DFT results

(112̄0)-oriented θ-tantalum(III) nitride surface (P6̄m2), 7.3 Å film by DFT-PBE -> density of states within about 0.2 eV of the Fermi level 0.529 states/eV per atom
(100)-oriented NbNO surface (I4₁md), 3.9 Å film by DFT-PBEsol -> mean distance to the nearest neighbour 1.924 Å, distance between the film's outermost nuclei 3.557 Å, shortest distance between two atoms 1.846 Å
(001)-oriented θ-CuGa₂ surface, 5.8 Å film by DFT-PBEsol -> surface energy 1.0 J/m2
Ag₅HgSn₂ (Pm), cadmium replacing tin (CdSn) (site 1 of 2), 1 in 8 by DFT (LDA) (remark: doubtful: it includes the strain energy of another functional's geometry) -> substitution energy -0.4 eV
LiAg₂ (P2/m) by PBE+D3 (remark: doubtful: it includes the strain energy of another functional's geometry) -> formation energy -0.1 eV/atom
C (carbon) (Fmmm), 2D sheet, 1 layer by hybrid DFT (HSE06) (remark: doubtful) -> work function 4.3 eV [lab value: C (graphene monolayer, P63/mmc): work function 4.4 eV (monolayer, UPS)]
(001)-oriented theta-aluminum(III) oxide surface (C2/m), 16.3 Å film by DFT-PBEsol (remark: doubtful: it includes the strain energy of another functional's geometry) -> surface energy 2.1 J/m2 [lab value: Al2O3 (phase not stated): mean surface energy 0.905 J/m² (polycrystal)]
SrInAl2Sb (P3m1), (11-20) surface, 9.0 Å film by DFT (LDA) (remark: doubtful: it includes the strain energy of another functional's geometry) -> surface energy 0.6 J/m2